DFT results

Task: estimate the r2SCAN+rVV10 with independent particles and HSE06's gap, at 589 nm result for BaTb2S4 (Pnma) (remark: 4f levels left out).
Answer: birefringence at 589 nm, if that lies below the direct gap 0.063 and refractive index at 589 nm, if that lies below the direct gap 2.48

Task: estimate the HSE06 result for beta-bismuth orthoniobate.
Answer: calculated least direct gap 3.85 eV and calculated band gap with spin-orbit coupling 3.68 eV
Experimentally, BiNbO4 (P-1) has an optical gap of 3.36 eV (at an unstated temperature, by diffuse reflectance, on a polycrystal).

Task: estimate the HSE06 result for monoclinic ZnCo2O4 (zinc cobaltite) (P2/m).
Answer: calculated least direct gap 3.05 eV
Measurements on ZnCo2O4 (Fd-3m) find a band gap of 1.3 eV (film, x-ray photoemission and absorption with optical spectroscopy).

Task: estimate the Meep, on r2SCAN with the gap of HSE06 result for monoclinic ordered ScGaTi2Ta0.25Nb0.75SbO12 (Cm).
Answer: wire-grid extinction ratio at 193 nm 53.1 dB and wire-grid transmittance at 193 nm 28 %

Q: What does r2SCAN give for L12 scandium trialuminide?
A: The root-mean-square Fermi velocity is 8.86 10⁵ m/s, the plasma frequency along a is 5.94 eV, the plasma frequency along b is 5.94 eV and the plasma frequency along c is 5.94 eV.

Q: What does r2SCAN+rVV10 give for the (1 1 0) face of cubic LiIn2S4 (Fd-3m)?
A: The surface energy is 0.33 J/m².

Q: What does r2SCAN+U give for monoclinic Cu2Ta3NbO11 (Cc)?
A: The calculated least direct gap is 2.02 eV.

Q: What does r2SCAN give for Ti3TaO8 (P-4m2)?
A: The bulk modulus is 185 GPa.